Calculated properties

ordered SrMg0.5Cd0.5Al4 [Immm, #71] / PBEsol / mean distance from Cd to its 12 nearest neighbours: 3.047 Å
Zn2Ag2Y [I4/mmm, #139], -2.4% biaxial strain in the (110) plane / PET-OMat-S (machine-learned potential) / volume: 19.2 Å³ per atom
TiMg2GeO6 [C2/m, #12] / r2SCAN+D3(BJ)-ATM (remark: doubtful) / mean electron mass: 1.29 electron masses
ordered KGe0.5Sn0.5Bi [P3m1, #156] / HSE06 / elastic constant C44: 11.84 GPa / Poisson's ratio (Hill average): 0.248 / longitudinal speed of sound in a polycrystal: 2.813 km/s / transverse speed of sound in a polycrystal: 1.629 km/s / elastic Debye temperature: 162.1 K
SnTaBa2O6 [P4/mmm, #123], +1.5% uniaxial strain along [110], other dimensions held / MACE-MPA-0 (machine-learned potential) (remark: without LO-TO splitting) / top optical phonon: 573 cm⁻¹
IrLu2MgO6 [R-3, #148] / SevenNet-l3i5 (machine-learned potential) / shear modulus (Hill average): 48.85 GPa / Young's modulus (Hill average): 128.1 GPa / elastic constant C11: 226.6 GPa / elastic constant C12: 109.0 GPa / elastic constant C13: 68.92 GPa / elastic constant C33: 130.6 GPa
CuPtW [P4/nmm, #129], +2% biaxial strain in the (110) plane / r2SCAN+D3(BJ)+SOC / volume: 14.2 Å³ per atom
MgLiCsO2 [C2/m, #12] / MACE-MPA-0 (machine-learned potential) / energy of formation: -2.00 eV per atom
quicklime / rev-vdW-DF2 / volume: 13.7 Å³ per atom [lab value: volume = 13.94 Å³/atom (298 K, diffraction)]
V2Nb2CN3 [Amm2] / MACE-MPA-0 (machine-learned potential) / bulk modulus: 326 GPa
Nb2VMo [Fm-3m] / SevenNet-0 (machine-learned potential) / lowest optical phonon at the zone centre (negative if imaginary): 51.22 cm⁻¹
WZrC [P-62m, #189] / HSE06 (remark: doubtful: it includes the strain energy of another functional's geometry) / energy of formation: 0.11 eV per atom
HgZnSn2Sb4 [I-4] / PBEsol / volume: 32.6 Å³ per atom
TiSi2C3 [P3m1, #156], -0.5% biaxial strain in the (10-10) plane / r2SCAN (remark: without LO-TO splitting) / top optical phonon: 844 cm⁻¹
AlZr2C [R-3m, #166] / r2SCAN / calculated band gap: 0.00 eV
TiIn2F6 [C2/m, #12] / PBEsol (remark: doubtful) / calculated smallest direct gap: 1.695 eV